Computed values

When FrLi3S2 (space group #164) is calculated with HSE, the calculated minimum vertical band gap is 3.707 eV.
We ran r2SCAN+rVV10 on PtNiB2 (space group #31) (in the unit cell of CoNiB2) and found that its N(E) within ~0.2 eV of EF is 0.315 states/eV per atom.
We ran r²SCAN on TaMo2W3 (space group #123) (in the unit cell of TaNb2W3) and found that its phonon-induced electrical resistivity parallel to the basal plane at 300 K is 6.665 uOhm cm, its phonon-limited resistivity along the c axis at 300 K is 7.261 uOhm cm, its electron-phonon coupling parameter is 0.257 and its electron mean free path λ (300 K) is 17.11 nm.
When In2AlP2As (space group #119) ((001) in-plane biaxial strain of -0.8%) is calculated with r²SCAN, the relative change in the (001) interplanar spacing is 0.853 %.
When CdZn2Se3 (space group #156) (pressure: 1.5 GPa) is calculated with SCAN+rVV10, the average volume per atom is 23.7 Å^3/atom.
We ran r²SCAN on rocksalt YN (uniaxial [001] strain of +3%) (remark: without LO-TO splitting) and found that its highest-frequency Γ mode without LO–TO splitting is 230 cm⁻¹.
We ran LDA on BaAl5 (space group P6/mmm) (on the lattice of BaGa5) and found that its N(E) within ~0.2 eV of EF is 0.444 states/eV per atom.
As measured, CuSeO3 (Pnma) has a saturation moment per atom of 0.14 μB (powder, magnetometry). When CuSeO3 (space group P-1) is calculated with vdW-DF-cx (remark: not the ground state), the magnetic moment per atom is 0.19 μB/atom.
We ran LDA on Bi4Se3O4 (space group #38) ((010) in-plane biaxial strain of -2.4%) and found that its calculated minimum vertical band gap is 0.924 eV.
Experiment gives unstrained CaO (NaCl type, Fm-3m) a smallest direct gap of 6.88 eV (single crystal, 2 K, direct gap at X point). We ran DD-RSH-CAM on rocksalt CaO ([110]–[001] shear strain: +4.5%) and found that its calculated minimum vertical band gap is 7.323 eV.
When Sr3CdC4N8 (space group #166) is calculated with r²SCAN, the maximum phonon frequency at Γ (simulation cell) is 2102 cm⁻¹ and the E_mix (ref. CdCN2 and SrCN2, both R-3m) is 18.60 meV atom⁻¹.
We ran HSE on CaZr2Ir2 (space group #139) ((001) in-plane biaxial strain of -3%) and found that its N(E) within ~0.2 eV of EF is 0.490 states/eV per atom, its total energy per atom referenced to zero strain is 22.98 meV atom⁻¹ and its mean biaxial stress (tension positive) is -5.872 GPa.